DFT results

| formula | space group | theory | cell volume per atom [Å³ per atom] | experiment |
|---|---|---|---|---|
| NaCuTe | P4/nmm | r²SCAN | 23 | volume 22.73 Å³/atom (diffraction) |
| ScMn6GaPb5 | Pmm2 | r²SCAN | 22 | - |